Calculations on CdHg$_3$STe$_3$ (space group Amm2, orthorhombic) (+1% (001) biaxial strain) with r²SCAN yield a lattice parameter a of 4.574 Å, a b lattice parameter of 9.166 Å, a c of 12.64 Å, a mass density of 7.076 g/cm³, an average nearest-neighbor distance ⟨d$_{NN}$⟩ of 2.716 Å and a minimum first-shell coordination distance d$_{min}$ of S of 2.629 Å.

Calculations on AlAsSiS (space group P3m1) with LDA yield a theoretical smallest direct gap of 1.812 eV.

With r²SCAN, we obtain for Cu$_2$Ir$_3$Pd (space group P4mm, tetragonal) a mean atomic volume of 14 Å³/atom.

Calculations on CrF$_6$Tl$_2$ (space group P$\bar{3}$m1, trigonal) with LDA yield a magnetization M of 0.2 Bohr magnetons per atom.

Calculations on BC$_3$W$_3$ (space group Imm2, orthorhombic) (constrained to the V$_3$BC$_3$ lattice) with BEEF-vdW yield a density of states N(E) averaged over approximately E$_F$ ± 0.2 eV of 0.436 states/eV per atom.

Calculations on NaO$_8$ScW$_2$ (space group P$\bar{3}$m1, trigonal) with PET-OMAD-S (machine-learned potential) yield a mean atomic volume of 16 Å³/atom.

Calculations on HfNb$_2$S$_8$Ta (space group C2/m, monoclinic) (under biaxial strain of +3% in the (100) plane, other dimensions fixed) with r2SCAN+D3(BJ) yield an average nearest-neighbor distance ⟨d$_{NN}$⟩ of 2.485 Å, a minimum first-shell coordination distance d$_{min}$ of S of 2.436 Å and a longest S–X distance (X = first-shell neighbor) of 2.585 Å.

Calculations on beta-O (-2% (0001) biaxial strain) with r²SCAN yield a magnetization M of 1.0 Bohr magnetons per atom.

With OFR2, we obtain for Au$_2$CaPb$_2$Sr (space group P$\bar{3}$m1, trigonal) a density of states N(E) averaged over approximately E$_F$ ± 0.2 eV of 0.293 states/eV per atom.

With GGA-PBEsol, we obtain for RuScSn$_5$ (space group P4/mmm, tetragonal) a compression modulus of 84 GPa.

With GW (G0W0@HSE06), we obtain for CaSr$_4$Te$_5$ (space group R$\bar{3}$m, rhombohedral) (constrained to the Ba$_4$CaTe$_5$ lattice) a theoretical smallest direct gap of 3.439 eV.

With MACE-MPA-0 (machine-learned potential), we obtain for MoNbW (space group P3m1, trigonal) (pressure: 16 GPa) a H − H(C2/m) of 5.35 meV/atom.

With r²SCAN, we obtain for BSiSbN4 (space group R3) a hole effective mass (harmonic mean over directions) of 1.547 m0.

With LDA, we obtain for A15-type GeV$_3$ a density of states N(E) averaged over approximately E$_F$ ± 0.2 eV of 1.558 states/eV per atom.

With LDA, we obtain for Ni3Ge (space group Fm-3m) a mean atomic volume of 11 Å³/atom.

Calculations on S$_2$Ti (space group R$\bar{3}$m, rhombohedral) with r2SCAN+rVV10 yield a mean atomic volume of 21 Å³/atom. In the lab, S2Ti (C2/m) shows a volume of 39.12 Å³/atom (diffraction).

With DD-r2SCANH, we obtain for C10H8N2Te2 (space group P21/c) a theoretical smallest direct gap of 4.163 eV.

Calculations on Nb$_4$Ta$_3$ (space group I4/mmm, tetragonal) with MACE-MPA-0 (machine-learned potential) yield a compression modulus of 172 GPa.

Calculations on h-BN (space group P6$_3$/mmc, hexagonal) with r2SCAN+rVV10 yield a m$_e$* of 0.54 m0.

With HSE06, we obtain for Mg2ZnHgSSe3 (space group Pm) (at 1 GPa) a longest S–X distance (X = first-shell neighbor) of 2.566 Å and a volumetric strain of -1.738 %.

Calculations on BaBi$_2$Zn$_2$ (space group P$\bar{3}$m1, trigonal) with HSE06 yield a theoretical VBM–CBM gap of 0.0 eV.

Calculations on Al$_4$MnPd$_2$ (space group R$\bar{3}$m, rhombohedral) (ferromagnetic (0001) sheets with alternating magnetization) with r²SCAN yield a magnetization M of 0.0 Bohr magnetons per atom.

Calculations on C$_8$H$_{10}$N$_2$O$_6$ (space group P1, triclinic) (uniaxial [100] strain of +2.4%) with SOGGA yield a m$_e$* of 5.19 m0.

With MACE-MPA-0 (machine-learned potential), we obtain for BeCu$_2$PbSe$_4$ (space group Aem2, orthorhombic) a mean atomic volume of 23 Å³/atom.